DFT results

LAK on r²SCAN geometries predicts that an O atom (bonded to 1 In, 1 Ga and 2 Zn at 1.90 to 2.15 Å) in a-InGaZnO (In:Ga:Zn = 3:1:2) (defect-free, melt-quenched sample 6) (remark: such values missed their lab check; a learned potential made the glass) has a ¹⁷O quadrupolar coupling constant C_Q of -2.07 MHz.

r²SCAN gives cubic YSn3 a lattice parameter a of 4.6965 Å. As measured, YSn3 (Pm-3m) has a = 4.667 Å (experimental value quoted from Kawashima et al.).

ωB97M-V//ωB97X-D3(BJ) gives electron-impact ion-pair formation from gas-phase IrBr(CO) producing IrBr⁻ and CO⁺ (remark: not checked against measurements; a ground state's spin is unsure) a minimum energy thermochemically required for the reaction at 0 K of 14.71 eV.

HSE06 on r²SCAN+rVV10 geometries predicts that a free-standing (101) film of 5 cation layers cut from non-polar orthorhombic (Pbcn) ZrO2 (indexed on a 5.0 × 5.6 × 5.2 Å cell, bare) (remark: not checked against measurements; the Pbcn crystal isn't quite a minimum; the film left that phase as it relaxed, and what it became depends on the search; the k-mesh can miss a band edge) has an ionisation energy on the higher-vacuum-level side of 7.71 eV, a surface ionization potential on the side where the vacuum level lies lower of 6.66 eV, an electron affinity (EA) at the higher-vacuum-level face of 2.84 eV, an electron affinity χ at the face with the lower vacuum level of 1.78 eV and a computed band gap Eg (counting any surface states) of 4.9 eV.

r²SCAN gives a Zn atom (bonded to 5 O; 2.44 Å from the defect) at interstitial H (charge +1; as a hydroxyl; nearest metals Zn at 2.4 Å, Zn at 2.5 Å, Zn at 2.5 Å, In at 2.7 Å and Ga at 2.9 Å) in InGaZnO4 (amorphous) (remark: not checked against measurements; a learned potential made the glass; without the cell's charged background, about 0.2 eV higher per unit of positive charge; with the core hole its sign may differ) an initial-state Zn 1s binding energy relative to the average for zinc in the defect-free film of 0.14 eV and an initial-state Zn 1s core-level shift (CLS) from the same atom's binding energy in the pristine structure of 0.17 eV.

harmonic transition-state theory on rev-vdW-DF2 predicts that the Langmuir–Hinshelwood reaction between Al(CH3CH(CH2)CH3)3* and ScI3* yielding Al(CH3CH(CH2)CH3)3I* and ScI2* on the Al/Sc-terminated Al3Sc(111) slab (remark: this method missed its lab check on barriers; no saddle, and the path may rise further) has a log10 of the forward rate coefficient in s⁻¹ per surface site at 200 °C, for unit coverages of the reactants of 1.9, a log10 of the forward rate coefficient in s⁻¹ per surface site at 300 °C, for unit coverages of the reactants of 4.0 and a log10 of the forward rate coefficient in s⁻¹ per surface site at 400 °C, for unit coverages of the reactants of 5.4.

r²SCAN+rVV10 gives adsorption system of CH3Cl on hydroxylated Al2O3(0001) (α phase), 15.3 bridging OH nm^-2 (not dissociated, surface concentration 0.73E14 cm-2) (remark: not checked against measurements) an adsorption energy, negative when adsorption is favourable of -0.39 eV.

r²SCAN gives Ge:P (Fd-3m, [P] = 3.4×10²⁰ cm⁻³, 0.781% of Ge sites) (periodically repeated neutral dopants, lattice constants fixed at the undoped r2SCAN values) (remark: not checked against measurements; rough, as the carriers share unlike valleys) a computed Eg(strained) − Eg(unstrained) for the dopant-induced lattice strain alone of -0.004 eV.

ωB97M-V//ωB97X-D3(BJ) gives gaseous InHBr (name: bromohydridoindium) an In(5p) character of the attached electron's orbital at the anion's equilibrium geometry of 35 %, an In(5s) character of the attached electron's orbital at the anion's equilibrium geometry of 29 %, a H(1s) character of the attached electron's orbital at the anion's equilibrium geometry of 21 %, a Br(4p) character of the attached electron's orbital at the anion's equilibrium geometry of 11 % and an RMS radius of the excess-electron orbital in the relaxed anion of 2.2 Å.

rev-vdW-DF2//r²SCAN+rVV10 gives the reaction [CH3S]* + MoO2Cl2 → Cl* + [CH3S]MoO2Cl at a full inhibitor layer of methanethiol (bound by MeSH → CH3S* + ½ H2; 7.8 per nm²) on clean (110) surface of molybdenum (simulation cell cross-section 1.54 nm²) (remark: not checked against measurements; an unconfirmed saddle) a saddle-point energy relative to the isolated reactants of 0.86 eV.

HSE06 on r²SCAN+rVV10 geometries predicts that h-BN-like AlN with 33.3% Cr substitution on the cation sublattice, layers constrained to be planar (σ = 0, single SQS configuration, Al32Cr16N48) (remark: not checked against measurements; an electronic state is unsure) has a valence-band-edge shift from the wurtzite phase, referenced to the anions of -0.58 eV and a LUMO level relative to the wurtzite phase's LUMO, aligned at the anions of 0.29 eV.

HSE06 on r²SCAN+rVV10 geometries gives layered hexagonal (held flat) GaN with Ca on 16.7% of the cation sites and Ge on 16.7% of the cation sites (stress-free, one quasi-random Ga32Ca8Ge8N48 cell) (remark: this method missed its lab check) a computed band gap Eg (counting any defect levels) of 1.9 eV.

HSE gives V_O in amorphous In-Zn-O (In:Zn = 1:1 at. ratio) (mean over 3 sampled sites, local environment of O: 1 In + 2 Zn) (remark: a learned potential made the glass; not checked against measurements) a minimum activation energy for a single vacancy jump, charge state +2 of 0.60 eV.

optB88-vdW//PBE0-D3(BJ) gives the gas-phase reaction Zn(C2H5)(acac) → Zn(acac) + C2H5 (acac: acetylacetonate) (remark: not checked against measurements) a molar reaction enthalpy at 298 K of 270.0 kJ mol⁻¹.

ωB97M-V/SMD//B3LYP-D4 predicts that the first transition state in the aqueous cleavage of the Si-O bond of Si(OSiH3)(OH)2-OSiH3 (a cluster model of SiO2) by water (helped by F⁻) (3 further explicit waters, etchant at 1 mol/L, associative path; at this point: Si-O forms) has a Si(central)–O(leaving) Wiberg index of 0.69, an IAO-derived charge of the silicon center of 1.88 e, a partial charge on the leaving oxygen from intrinsic atomic orbital analysis of -1.02 e and a Wiberg bond order of the Si–O bond being formed of 0.23.

HSE gives a C-on-Si antisite defect adjacent to a Si vacancy defect in 4H-SiC in No. 186 (4H polytype, charge -3, spin 1/2, on the hexagonal site of Si and the quasi-cubic site of Si, about Cs symmetry, nucleus: C with 4 C at 1.57 to 1.69 Å, part of the defect, 1.57 Å from the atom with the most spin) a principal ¹³C hyperfine coupling constant of smallest magnitude of -28.8 MHz, a ¹³C hyperfine tensor eigenvalue with the second-largest absolute value of -30.9 MHz, a largest-magnitude principal component of the carbon-13 HFC tensor of -31.3 MHz and a core contribution to A_iso(¹³C) of 4.10 MHz.

ωB97M-V/C-PCM//B3LYP-D4 gives the reaction of the SiO2 model cluster Si(OSiH3)(OH)2-OSiH3 with HF2⁻ and NH4⁺ in water that breaks the Si–O bond (with 3 extra water molecules treated explicitly, 1 mol L⁻¹ preassembled etchant, via an associative pathway) (remark: this method missed its lab check; the change with temperature is unreliable) a decadic logarithm of the Eyring–Polanyi rate per bond in s⁻¹ at 80 °C with the pre-formed etchant complex at 1 mol dm⁻³ of 3.0.

r²SCAN+rVV10 predicts that initially clean rutile TiO2(110) with 5.2 adsorbed HF molecules per nm² (1.15 nm^2 surface supercell) (remark: a rebuilt layer, which a real surface needn't reach; sensitive to the slab's thickness) has an avg. Bader partial charge, added H on 1 O of 0.63 e and a d_H-O (avg.), added H bound to 1 O of 0.974 Å.

PBEsol on r²SCAN+rVV10 geometries gives a vacuum-separated Hf0.5Zr0.5O2 (100) slab containing 2 cation planes and constructed from the non-centrosymmetric orthorhombic structure (space group Pca2_1) (pristine surfaces, after in-plane lattice relaxation, polar axis [001], Hf and Zr occupying alternate planes, areas and face polarity assigned from the unrelaxed cut) (remark: not checked against measurements) an E(parent bulk) − E(monoclinic P21/c bulk) of 55.2 meV per cation.

HSE06 ΔSCF on r²SCAN geometries gives an O-on-N antisite defect adjacent to a Si vacancy defect in sinoite (Si2N2O) (charge +1, atom: Si with 2 O at 1.62 to 1.63 Å and 2 N at 1.71 to 1.73 Å, 1.6 Å from the defect) (remark: such values missed their lab check; the frozen core may make Si's shifts 10 to 20% too large) a Si 2p core-level shift (CLS) referenced to the ideal bulk crystal of 0.88 eV.

r²SCAN+rVV10 predicts that a coherent epitaxial Ta film on Zr(0001) (2 ML coverage) (remark: the slab's magnetism may be an artefact) has an electronic work function (EWF) of 4.29 eV, a shortest adlayer–Zr(substrate) interatomic distance, first adlayer of 2.90 Å, an abs(ms) per atom in the topmost layer, Hirshfeld partitioning of 0.81 μB and an εd − EF (top layer) of 1.19 eV.

LAK on r²SCAN geometries predicts that an O atom (bonded to 1 Ga and 3 Zn at 1.85 to 2.25 Å) in amorphous In-Ga-Zn oxide (In:Ga:Zn = 1:3:2) (defect-free, quenched sample 4) (remark: such values missed their lab check; a learned potential made the glass) has a ¹⁷O quadrupolar coupling constant C_Q of -1.65 MHz.

DFT-LDA predicts that wurtzite Al0.75Sc0.25N with Ca on 2.08% of the cation sites and Hf on 2.08% of the cation sites (stress-free, one quasi-random Al34Sc12HfCaN48 cell) (remark: not checked against measurements) has a lattice parameter a of 3.225 Å and a c-axis length of 4.959 Å.

rev-vdW-DF2 gives NbBr5 in No. 62 a maximum phonon frequency without LO-TO splitting of 296 1/cm, a phonon zero-point energy of 0.022 eV atom⁻¹ and a vibrational contribution to the molar entropy at 298 K, per mole of formula units of 272.5 J/(mol K).